First-principles data

1. LaSeBr (space group P4/nmm): rVV10 E_form -2.1 eV atom⁻¹
2. tetragonal AuCuIn₂Te₄ (space group I-42m, No. 121): WC (remark: without LO-TO splitting) highest optical phonon frequency at Γ 177 cm^-1
3. TbOF (space group P4/nmm): PBEsol net magnetization 2.0 Bohr magnetons per atom
4. rhombohedral TaSiC₂ (space group R3m, No. 160): LAK volume 12 Å³ per atom
5. monoclinic NaGaGeSe₂S₂ (space group C2, No. 5): SCAN volume 26 Å³ per atom
6. rhombohedral Cs₃Sc₂AlSb₃H₃ (space group R3, No. 146): PBEsol lowest ω_opt(Γ) (< 0 if imaginary) 39.14 cm^-1, relative permittivity εr (electronic contribution, averaged over directions) 6.720, long-wavelength index of refraction (isotropic average) 2.592
7. tetragonal TaWRu₄Pt₂ (space group I4/mmm, No. 139): r²SCAN DOS near EF (about ±0.2 eV) 0.515 states/eV per atom
8. tetragonal calcium wolframate, +0.75% shear, axes [001] and [110]: HSE06 (remark: doubtful: the cell may not be fully relaxed) calculated electronic band gap 5.7 eV
9. MgCd5S6 (space group R3): LAK calculated electronic band gap 2.3 eV
10. Ga4SnSb2Te (space group I-42m), at 8 GPa: Hartree-Fock volume 28 Å³ per atom
11. rhombohedral Ti₂ZrMo₂ (space group R-3m, No. 166): EAM (force field) (remark: without LO-TO splitting) highest optical phonon frequency at Γ 278 cm^-1
12. orthorhombic RbLiNa₂SeS (space group Imm2, No. 44): r²SCAN+SOC effective mass of electrons 0.32 m₀
13. Ba3Lu4O9 (space group R3), +1.5% shear strain between [1-100] and [0001]: HSE06 calculated smallest valence-to-conduction band gap at the same k-point 4.999 eV [measured: unstrained Ba3Lu4O9 (R3): band gap = 5.64 eV (powder, diffuse reflectance)]
14. monoclinic TlLiZn₃O₄ (space group Cm, No. 8): MACE-MPA-0 (machine-learned potential) E_form -1.4 eV atom⁻¹
15. orthorhombic Li₂Cu₃Ni₃ (space group Fmmm, No. 69): PBEsol+SOC DOS near EF (about ±0.4 eV) 0.907 states/eV per atom
16. cubic Zr₃Ag (space group Pm-3n, No. 223), lattice parameters set to Zr₃Zn values: PBEsol bulk resistivity at room temperature 54 μΩ·cm
17. orthorhombic ZnSnPAs (space group I2₁2₁2₁, No. 24): PET-MAD-S 1.6 (machine-learned potential) G_VRH 35.75 GPa, polycrystalline Young's modulus (Hill) 89.95 GPa, isotropic Poisson ratio (VRH) 0.258, polycrystalline longitudinal sound velocity 4.670 km/s, transverse sound velocity vt of the polycrystalline aggregate 2.667 km/s, Debye temperature from elastic constants 306.1 K
18. rhombohedral elemental sulfur, P = 0.5 GPa: r²SCAN+D3(BJ) calculated smallest valence-to-conduction band gap at the same k-point 2.185 eV
19. trigonal Al₆P₂AsSb₃ (space group P3m1, No. 156), under biaxial strain of +3% in the (11-20) plane, other dimensions fixed: r²SCAN (remark: without LO-TO splitting) highest optical phonon frequency at Γ 409 cm^-1
20. monoclinic Na₂LaBiSe₄ (space group P2/m, No. 10): r²SCAN+SOC hole eff. mass (directional harmonic avg.) 0.496 m₀
21. orthorhombic Sr₂PdGe (space group Amm2, No. 38), lattice parameters set to Ba₂PdGe values: SCAN+rVV10 DOS near EF (about ±0.2 eV) 0.545 states/eV per atom, ⟨vF⟩ 3.920 10⁵ m/s
22. hexagonal Ga₂TeSe (space group P-6m2, No. 187), +2.4% uniaxial strain parallel to [11-20]: HSE06+D3 calculated electronic band gap 0.8 eV [measured: GaTe0.5Se0.5 (alloy, monoclinic, C2/m): band gap = 1.8 eV (nanostructure, photoluminescence)]
23. tetragonal ScTaAg (space group P4/nmm, No. 129): r²SCAN E_form -0.1 eV atom⁻¹
24. Nb2AuC (space group R-3m): PBEsol E_form -0.5 eV atom⁻¹
25. rhombohedral SnPb₄Ge₅ (space group R3m, No. 160): r²SCAN lowest ω_opt(Γ) (< 0 if imaginary) 24.18 cm^-1
26. trigonal CaLaPd₂As₂ (space group P-3m1, No. 164): r²SCAN isotropically averaged Drude plasma energy 3.665 eV, ab-plane unscreened plasma frequency 4.458 eV, c-axis unscreened plasma energy 0.739 eV, ⟨ρλ⟩ (orientational average) 25.95 10⁻¹⁶ Ω m², basal-plane resistivity scaling figure of merit (ρ0λ) 17.51 10⁻¹⁶ Ω m², c-axis resistivity–mean free path product 706.0 10⁻¹⁶ Ω m²
27. tetragonal ScTi₂InC (space group P4/mmm, No. 123): optB88-vdW DOS near EF (about ±0.2 eV) 0.711 states/eV per atom
28. tetragonal Au₂In₂BiSb (space group P-4m2, No. 115), biaxial ε∥ = +3%, (001) plane: SCAN+rVV10 DOS near EF (about ±0.2 eV) 0.321 states/eV per atom, ⟨σ∥⟩ (tension positive) 2.897 GPa
29. cubic IrRu₇ (space group Fm-3m, No. 225): PET-MAD-S 1.6 (machine-learned potential) E_form 0.1 eV atom⁻¹
30. tetragonal Ti₂PtIn (space group P4/mmm, No. 123): HSE06 (remark: doubtful: it includes the strain energy of another functional's geometry) E_form -0.6 eV atom⁻¹
31. rhombohedral strontium fluorotitanate (space group R-3m, No. 166): PBEsol (remark: without LO-TO splitting) highest optical phonon frequency at Γ 622 cm^-1
32. rhombohedral Ti₃Cd₂ (space group R-3m, No. 166): PBEsol+SOC net magnetization 0.4 Bohr magnetons per atom